| formula | space group | case | measured | method | cell volume per atom [A^3/atom] |
|---|---|---|---|---|---|
| xenotime-type LuPO4 | - | - | volume = 11.40 Å³/atom (diffraction) | DFT-PBEsol | 11.5 |
| GaAl2NP2 | P3m1 | - | - | r²SCAN+rVV10 | 16.8 |
| LiNO3 | R-3c | - | - | DFT-PBE | 10.2 |
| 2H-ZnS | - | - | volume = 19.81 Å³/atom (diffraction) | DFT-PBE | 20.1 |
| SnSi3 | Fmm2 | +0.5% biaxial strain parallel to (001) | - | DFT (r2SCAN) | 24.8 |
| half-Heusler TiCoSb | - | +1.2% biaxial strain parallel to (001) | - | DFT-PBEsol | 16.7 |
| antifluorite Na2Se | Fm-3m | - | volume = 26.31 Å³/atom (diffraction) | DFT-PBEsol | 25.7 |
| rock-salt SrO | Fm-3m | +0.5% biaxial strain in the (111) plane | unstrained SrO (Fm-3m): volume = 17.19 Å³/atom (298 K, diffraction) | PBEsol+D3(BJ) | 16.5 |
| rock-salt TiC | Fm-3m | - | volume = 10.13 Å³/atom (diffraction) | DFT-PBEsol | 9.9 |
| calcite CaCO3 | R-3c | uniaxial strain ε = +3% along [0001] | unstrained CaCO3 (R-3c): volume = 12.27 Å³/atom (diffraction) | DFT-PBEsol | 12.4 |
| C | Fd-3m | +1% biaxial strain parallel to (001) | unstrained C (Fd-3m): volume = 5.67 Å³/atom (303 K, diffraction) | AIREBO (force field) | 5.7 |
| antifluorite Li2S | Fm-3m | - | volume = 15.62 Å³/atom (diffraction) | PET-OMat-S (machine-learned potential) | 15.4 |
| LaAlGe | P4/nmm | - | LaAlGe (I41md): volume = 23.23 Å³/atom (diffraction) | PET-OMat-S (machine-learned potential) | 23.3 |
| epsilon-TaN | P-62m | - | volume = 11.34 Å³/atom (diffraction) | DFT-PBEsol | 11.2 |
| CaCl2 | Fm-3m | - | CaCl2 (Pnnm): volume = 28.09 Å³/atom (diffraction) | DFT-PBEsol | 24.2 |
| wurtzite CdSe | - | - | volume = 28.05 Å³/atom (diffraction) | PET-OMat-S (machine-learned potential) | 29.9 |
| OsO2 | P42/mnm | at 15 GPa | OsO2 (P42/mnm) at ambient pressure: volume = 10.75 Å³/atom (diffraction) | DFT-PBE | 10.3 |
| Si2CSn | Fmm2 | -1% uniaxial strain along [001] | - | DFT-PBE | 18.9 |
| hexagonal TaB2 | - | uniaxial strain ε = -2.4% along [11-20] | unstrained TaB2 (P6/mmm): volume = 8.93 Å³/atom (diffraction) | DFT (r2SCAN) | 9.0 |
| BAl2As3 | P3m1 | - | - | DFT-PBEsol | 19.8 |
| wurtzite BAs | P63mc | - | BAs (F-43m): volume = 13.63 Å³/atom (diffraction) | GFN1-xTB (tight binding) | 13.1 |
| ScAu2Mg | Fm-3m | - | - | DFT-PBEsol | 18.0 |
| WGeSi | I4mm | - | - | DFT-PBEsol | 14.1 |
| TaNbAg2 | P4/mmm | - | - | rev-vdW-DF2 | 17.2 |